First-principles data

As measured, CsGdS2 (P63/mmc) has a volume of 29.35 Å³/atom (293 K, diffraction). Within HSE06 hybrid DFT, hexagonal CsGdS₂ in P6₃/mmc is found to have a volume of 30 Å³/atom. Within PET-OMAD-S (machine-learned potential), Zn3Be3Se5Te in P3m1 is found to have a lowest optical phonon at the zone centre (negative if imaginary) of 36.72 cm⁻¹. orthorhombic Sc₃As₂S in Immm was studied in vdW-DF-cx (remark: doubtful: the average over energy may be far from the value at the Fermi level itself, and can even change the other way), where its density of states within about 0.2 eV of the Fermi level equals 0.309 states/eV per atom. orthorhombic Ag₂SiSe₃ in Cmc2₁ was studied in HSE06 hybrid DFT, where its formation energy equals -0.4 eV/atom. trigonal ordered Sn₀.₂₅Ge₀.₇₅Te in P3m1 was studied in r2SCAN+rVV10, where its lowest optical phonon at the zone centre (negative if imaginary) equals 41.53 cm⁻¹. Within HISS, CuAuAg4 in C2/m is found to have a volume of 17 Å³/atom. Within r2SCAN meta-GGA, orthorhombic MnNi₅ in Cmmm (on the lattice of TaNi5) is found to have a mean distance to the nearest neighbour of 2.497 Å and a mean distance from the Mn site to its 12 nearest neighbours of 2.547 Å. Within r2SCAN meta-GGA, tetragonal CuHg₂BS₄ in I4̄ (-0.75% uniaxial strain along [100]) (remark: without LO-TO splitting) is found to have a highest zone-center phonon of 601 cm-1. tetragonal Sc₂ZrGaC in P4/mmm was studied in SCAN, where its density of states within about 0.2 eV of the Fermi level equals 0.377 states/eV per atom. Within WC, ScPdIn in Cmcm is found to have a density of states within about 0.2 eV of the Fermi level of 0.505 states/eV per atom. YZnGa in P63mc was studied in HSE06 hybrid DFT, where its volume equals 20 Å³/atom. When unstrained NaBr (Fm-3m) is measured, the volume is 26.65 Å³/atom (305 K, diffraction). Within r2SCAN meta-GGA, rocksalt sodium bromide in Fm3̄m (-2% uniaxial strain along [110]) is found to have a volume of 26 Å³/atom. Within r2SCAN meta-GGA, rhombohedral AgGePSe in R3m (remark: without LO-TO splitting) is found to have a highest zone-center phonon of 369 cm-1. Within GGA-PBEsol, hexagonal RbScTe₂ in P6₃/mmc (+1.6% biaxial strain in the (0001) plane, other dimensions held) (remark: without LO-TO splitting) is found to have a highest zone-center phonon of 233 cm-1. Au5Ag in P-62m was studied in r2SCAN meta-GGA (remark: without LO-TO splitting), where its highest zone-center phonon equals 143 cm-1. Within r2SCAN meta-GGA, trigonal ordered Ga₀.₆₂₅In₀.₃₇₅N in P3m1 is found to have a volume of 13 Å³/atom. Experiment gives GaS (P63/mmc) a volume of 21.57 Å³/atom (diffraction). Within HSE06+D3, rhombohedral gallium monosulfide (GaS) in R3̄m is found to have a volume of 22 Å³/atom. Within rVV10, triclinic SiAsS in P1̄ (-1.2% uniaxial strain along [100]) (remark: without LO-TO splitting) is found to have a highest zone-center phonon of 503 cm-1. monoclinic Ti₂PtS₄Se₂ in C2/m (on the lattice of Sn2PtS4Se2) was studied in rVV10 (remark: without LO-TO splitting), where its highest zone-center phonon equals 325 cm-1. Within PET-OMat-S (machine-learned potential), trigonal Mn₃Co₄Ge₂ in P3̄m1 is found to have a bulk modulus of 162 GPa. Within GGA-PBEsol, orthorhombic Ag₂SbS₃ in Imm2 is found to have an elastic Debye temperature of 173.2 K. trigonal PbTiS₂Se₂ in P3m1 was studied in r2SCAN+rVV10, where its lowest optical phonon at the zone centre (negative if imaginary) equals 13.47 cm⁻¹. hexagonal HfTi₂ in P6̄2m was studied in r2SCAN+rVV10, where its calculated band gap equals 0.0 eV. Within HSE06 hybrid DFT, tetragonal BaRhNiGa₂ in I4̄m2 is found to have a volume of 21 Å³/atom.